At the Stillinger-Weber (force field) level, trigonal Hg$_2$Zn$_6$S$_7$Se (P3m1, #156) (+2% biaxial strain parallel to (11-20), zero out-of-plane strain) shows an energy relative to the unstrained cell of 9.178 meV/atom and a mean in-plane stress, positive in tension of 3.214 GPa.
At the DFT (PBEsol) level, trigonal ZrSi$_3$C$_2$Ge$_2$ (P3m1, #156) shows a lattice constant a of 3.116 Å, a lattice constant c of 14.00 Å, a density of 4.863 g/cm³, a mean distance to the nearest neighbour of 2.128 Å, a shortest distance from Zr to its first shell of neighbours of 2.671 Å and a longest distance from Zr to its first shell of neighbours of 3.116 Å.
As measured, Al0.5In0.5P (alloy, F-43m) has a smallest direct gap of 2.61 eV (film, 6e+17 carriers per cm³, p-type cladding layer in laser structure, photoreflectance). At the GW (G₀W₀@PBEsol) level, CuPt-ordered InAlP2 (R3m) (at 2 GPa) shows a theoretical band gap of 1.9 eV.
According to SevenNet-0 (machine-learned potential), Sc2SnO5 (Cmcm) has a shear modulus (Hill average) of 55.94 GPa, a Young's modulus (Hill average) of 149.0 GPa, a Poisson's ratio (Hill average) of 0.332, a longitudinal speed of sound in a polycrystal of 7.152 km/s, a transverse speed of sound in a polycrystal of 3.587 km/s and an elastic Debye temperature of 499.6 K.
At the rev-vdW-DF2 level, trigonal Ge$_2$Sc$_2$Te$_5$ (P-3m1, #164) shows a lattice constant a of 4.170 Å, a lattice constant c of 17.05 Å, a density of 5.646 g/cm³ and a mean distance to the nearest neighbour of 2.917 Å.
At the rev-vdW-DF2 level, rhombohedral ReSSe (R3m, #160) shows an elastic constant C13 of 32.27 GPa, an elastic constant C33 of 53.47 GPa and an elastic constant C44 of 12.82 GPa.
According to r2SCAN meta-GGA, trigonal La$_2$Au$_2$MgSn (P3m1, #156) has a density of 8.472 g/cm³, a mean distance to the nearest neighbour of 2.930 Å, a lattice constant a of 4.724 Å, a lattice constant c of 8.263 Å and a mean distance from the La site to its first shell of neighbours of 3.481 Å.
At the DFT (PBEsol) level, monoclinic PbSi$_2$N$_4$ (Cc, #9) (remark: doubtful) shows a formation energy of -0.2 eV per atom.
According to DFT (PBE), monoclinic Pd$_5$CoSi$_2$Ge (Pm, #6) has a density of states within about 0.2 eV of the Fermi level of 0.458 states/eV per atom.
According to PW91, rhombohedral NbV$_2$MoO$_6$ (R3, #146) (remark: doubtful) has a magnetic moment of 0.2 μB per atom.
According to DFT (PBEsol), hexagonal KCoNiIn$_9$ (P-6m2, #187) (under biaxial strain of -1.2% in the (10-10) plane) has a volume of 23 Å³ per atom.
At the optB88-vdW level, SrCd2As2 (P-3m1) (+2% uniaxial strain along [1-100]) (remark: doubtful: the differences between the cells may be largely numerical noise or rounding; without LO-TO splitting) shows a highest zone-center phonon of 167 cm⁻¹.
At the EAM (force field) level, tetragonal PtPd$_2$ (I4/mmm, #139) (uniaxial ε_[100] = +2%, ε$_⊥$ = 0) shows an energy relative to the unstrained cell of 5.878 meV/atom and a uniaxial stress, positive in tension of 6.097 GPa.
At the DFT (PBEsol) level, hexagonal MnNiP (P-62m, #189) (under biaxial strain of +2.4% in the (10-10) plane) shows a lattice constant c of 3.482 Å, a density of 7.118 g/cm³, a mean distance to the nearest neighbour of 2.231 Å, a shortest distance from Ni to its first shell of neighbours of 2.169 Å, a longest distance from Ni to its first shell of neighbours of 2.317 Å and a strain normal to the (10-10) plane of -2.011 %.
According to DFT (PBE), a 2D form of TaWSe$_4$ has a mean distance to the nearest neighbour of 2.567 Å, a height between the outermost atoms of 3.389 Å, a lattice constant a of 3.405 Å, a lattice constant b of 5.904 Å and a mean distance from the Se site to its 3 nearest neighbours of 2.580 Å.
At the DFT (PBEsol) level, rhombohedral ordered Cd$_{0.5}$Zn$_{0.5}$S (R3m, #160) (-1.5% biaxial strain parallel to (10-10), zero out-of-plane strain) shows an energy relative to the unstrained cell of 5.653 meV/atom and a mean in-plane stress, positive in tension of -2.542 GPa.
At the r2SCAN meta-GGA level, rhombohedral ScInGa$_2$O$_6$ (R3, #146) (under biaxial strain of +0.75% in the (0001) plane) shows a theoretical band gap of 3.4 eV.
According to DFT (PBE), Ba2SrNb3O9 (P-3m1) has a density of 6.273 g/cm³, a mean distance to the nearest neighbour of 2.220 Å, a lattice constant a of 5.810 Å, a lattice constant c of 7.108 Å and a mean distance from the Nb site to its 6 nearest neighbours of 2.054 Å.
At the DFT (PBE) level, tetragonal CaPbTi$_2$O$_6$ (P4/mmm, #123) shows a formation energy of -2.7 eV per atom.
At the DFT (PBEsol) level, triclinic In$_2$Ga$_3$AsN$_4$ (P1, #1) (remark: doubtful: the gap is so narrow that the bands may be inverted) shows an electron effective mass of 0.03 electron masses.
According to r2SCAN meta-GGA, orthorhombic YB$_3$O$_6$ (Ibam, #72) (under biaxial strain of +1.2% in the (100) plane) has a lattice constant a of 6.013 Å, a lattice constant b of 8.427 Å, a lattice constant c of 7.852 Å, a density of 3.628 g/cm³, a mean distance to the nearest neighbour of 1.479 Å and a shortest distance from B to its first shell of neighbours of 1.337 Å.
Experiment gives MoN (P63mc) a volume of 10.01 Å³/atom (diffraction). At the BLYP level, WC-type MoN (P-6m2) shows a volume of 11 Å³ per atom.
According to DFT-LDA, tetragonal WAs$_2$ (I4/mmm, #139) (remark: doubtful: it includes the strain energy of another functional's geometry) has a formation energy of 0.2 eV per atom.
According to DFT (PBEsol), marcasite-type OsP$_2$ (-1% uniaxial deformation along [100]) has an energy relative to the unstrained cell of 1.644 meV/atom and a uniaxial stress, positive in tension of -3.577 GPa.
According to DFT (PBEsol), PbSnCdCl₆ (P312) has an electron effective mass of 0.37 electron masses.
At the PET-OMat-S (machine-learned potential) level, cubic Cs$_4$NBr (P-43m, #215) shows an elastic constant C11 of 6.47 GPa, an elastic constant C12 of 3.58 GPa and an elastic constant C44 of 0.09 GPa.
Experiment gives TaN (P6/mmm) a volume of 11.28 Å³/atom (diffraction). According to DFT (PBEsol), zinc-blende TaN (F-43m) has a volume of 13 Å³ per atom.
When unstrained CdIn2Se4 (β, I-4) is measured, the smallest direct gap is 1.49 eV (absorption edge). At the PBE0 level, defect chalcopyrite CdIn$_2$Se$_4$ (I-4, #82) (under biaxial strain of +3.6% in the (100) plane) shows a theoretical smallest direct gap of 2.169 eV.
At the r²SCAN+D3(BJ) level, orthorhombic CuBiSeCl$_2$ (Cmcm, #63) (under biaxial strain of +2.4% in the (001) plane) shows a volume of 23 Å³ per atom.
According to PET-OMAD-S (machine-learned potential), CuAu-ordered Ga2AsSb (P-4m2) has a bulk modulus of 54 GPa.
At the r2SCAN meta-GGA level, YbSi (Cmcm) (+2% biaxial strain in the (100) plane) (remark: doubtful) shows a mean Fermi velocity of 4.276 10⁵ m/s.
In the lab, unstrained SrTiO3 (cubic perovskite, Pm-3m) shows a smallest direct gap of 3.75 eV. At the HSEsol level, cubic perovskite SrTiO$_3$ (under biaxial strain of -1.2% in the (110) plane) shows a theoretical smallest direct gap of 3.447 eV.